Computed values

[PBEsol] chalcopyrite CuGaSe2 (I-42d), neutral Cu vacancy, 32-atom cell, from the pure elements (remark: doubtful: it includes the strain energy of another functional's geometry): defect formation energy = -0.20 eV
[PBE] Ba2RuSnO6 (Fm-3m): total magnetic moment per atom = 0.23 μ_B/atom
[PET-OMAD-S (machine-learned potential)] TaVO₅ (P2/m, monoclinic): V/N = 15.9 Å3/atom [observed: TaVO5 (Pnma): volume = 16.19 Å³/atom (diffraction)]
[MEAM (force field)] CoCu (P4/mmm, tetragonal): Voigt–Reuss–Hill shear modulus = 79.40 GPa, polycrystalline Young's modulus (Hill) = 206.7 GPa, ν (Hill average) = 0.302, polycrystalline longitudinal sound velocity = 5.660 km/s, polycrystalline transverse sound velocity = 3.016 km/s, θD from the mean sound velocity = 442.5 K
[PBEsol] BiScO₃ (R3c, rhombohedral): length of lattice vector a = 5.716 Å, c-axis lattice parameter = 14.30 Å, density = 7.438 g/cm^3, mean nearest-neighbour (NN) spacing = 2.101 Å, average distance between Sc and its 6 nearest neighbours = 2.113 Å
[LDA] HfTaC₂ (P4/mmm, tetragonal), neutral Va_{Hf}, 32-atom cell, from the pure elements (remark: doubtful: it includes the strain energy of another functional's geometry): defect formation energy = 7.54 eV
[PBE] VRuSi (F4̄3m, cubic), (1 1 0) slab, 10.0 Å film (remark: doubtful: it includes the strain energy of another functional's geometry): surface energy = 1.95 J/m2
[PBEsol] In₂GaP₃ (P3m1, trigonal), neutral Va_{In} (site 2 of 2), 24-atom cell, from the pure elements (remark: doubtful): defect formation energy = 3.79 eV